Calculated properties

| Crystal | Symmetry | System | Theory | Remark | Result | experiment |
|---|---|---|---|---|---|---|
| rock-salt ZrN | Fm-3m | - | LDA | - | DOS near E_F (about ±0.2 eV) 0.317 states/eV per atom; mean Fermi velocity ⟨v_F⟩ 10.59 10⁵ m/s; polycrystalline shear modulus in the Voigt-Reuss-Hill approximation 172.4 GPa; Hill Young's modulus E_H 430.5 GPa; elastic stiffness coefficient c11 629.4 GPa; elastic stiffness coefficient c12 112.9 GPa | shear modulus = 157 GPa (cubic rocksalt), Young's modulus = 510 GPa (fcc), C11 = 471 GPa (rock salt), C12 = 88 GPa (295 K, neutron scattering) |
| Mo2Ir2NiSi4 | P3m1 | on the lattice of Mo2Co2NiSi4 | PBEsol | - | DOS near E_F (about ±0.2 eV) 0.449 states/eV per atom | - |
| VSn₂S₆ | P3̄m1, #164 | at 3 GPa | LDA | - | DOS near E_F (about ±0.2 eV) 0.304 states/eV per atom; near-E_F spin polarization 75.17 %; largest atomic spin magnetic moment 1.072 μB | - |
| CsCl-type lithium auride | - | - | PBE | - | DOS near E_F (about ±0.2 eV) 0.244 states/eV per atom; mean Fermi velocity ⟨v_F⟩ 10.91 10⁵ m/s; elastic stiffness coefficient c11 54.53 GPa; elastic stiffness coefficient c12 58.57 GPa; elastic stiffness coefficient c44 38.91 GPa | - |
| Pb₂ZrNbO₆ | R3m, #160 | - | PBEsol | - | DOS near E_F (about ±0.2 eV) 0.374 states/eV per atom; energy relative to the P4/mmm phase -11.51 meV atom⁻¹ | - |
| titanium arsenide | Fm3̄m, #225 | - | LDA | - | DOS near E_F (about ±0.2 eV) 0.792 states/eV per atom; mean Fermi velocity ⟨v_F⟩ 4.300 10⁵ m/s; polycrystalline shear modulus in the Voigt-Reuss-Hill approximation 73.55 GPa; Hill Young's modulus E_H 187.1 GPa; Poisson's ratio (Hill) 0.272; longitudinal sound velocity v_l (polycrystalline) 6.142 km s⁻¹ | - |
| IrCoAl₄ | Cmmm, #65 | -1.5% uniaxial strain along [100] | PBEsol | - | DOS near E_F (about ±0.2 eV) 0.430 states/eV per atom; E_strained − E_unstrained 3.730 meV atom⁻¹; uniaxial stress (tension positive) -5.091 GPa | - |
| Ag | Fm-3m | at 5 GPa | r2SCAN | - | DOS near E_F (about ±0.2 eV) 0.249 states/eV per atom; mean Fermi velocity ⟨v_F⟩ 14.92 10⁵ m/s; orientationally averaged unscreened plasma frequency 9.499 eV; direction-averaged resistivity scaling figure of merit (ρ_0λ) 8.288 10⁻¹⁶ Ω m² | Ag (Fm-3m) at ambient pressure: plasma energy = 9 eV (approximate, Drude plasma energy) |
| OsCo | Pm3̄m, #221 | on the lattice of FeCo | LDA | - | DOS near E_F (about ±0.2 eV) 1.637 states/eV per atom; mean Fermi velocity ⟨v_F⟩ 3.079 10⁵ m/s; near-E_F spin polarization -43.66 %; largest atomic spin magnetic moment 0.780 μB | - |
| Zr₂TaNbS₄Se₄ | - | 2D sheet, -0.75% biaxial strain in its plane | PBEsol | doubtful | DOS near E_F (about ±0.2 eV) 0.465 states/eV per atom | - |
| La₂Ni₂In | P4/mbm, #127 | +3.38% shear strain between [100] and [001] | r2SCAN | - | DOS near E_F (about ±0.2 eV) 0.665 states/eV per atom; E_strained − E_unstrained 2.957 meV atom⁻¹; τ 1.242 GPa | - |
| Sc2GeSi | Amm2 | +1% biaxial strain in the (001) plane | PBEsol | - | DOS near E_F (about ±0.2 eV) 0.513 states/eV per atom; mean Fermi velocity ⟨v_F⟩ 4.385 10⁵ m/s; E_strained − E_unstrained 2.705 meV atom⁻¹; direction-averaged in-plane stress σ_ip (positive for tension) 2.490 GPa | - |